Computed values

Calculations on the Cd2MgS2Se (11-20) surface (P3m1) (4.2 Å slab) with PBEsol+D3 yield an electron affinity (EA) of 3.5 eV.
Calculations on a neutral vacancy on the Ga sublattice in Mg-Ni-Ga compound Mg2Ni3Ga (R-3m) (vs. pure elements, 24 atoms/cell) with DFT-PBEsol yield a formation energy E_f of 2.8 eV.
Calculations on an atomically thin sheet of WSSe (C2/m) (1-layer-thick film) with PBE+D3(BJ) yield a ΔHf of -0.6 eV/atom.
Measurements on Mo2S3Se (alloy, P63/mmc) find an optical gap of 1.79 eV (1 layer, photoluminescence). Calculations on Mo2S3Se (P3m1) with HSE06@PBE yield a calculated largest gap near EF of 1.216 eV and a calculated highest occupied to lowest unoccupied eigenvalue gap of 1.216 eV.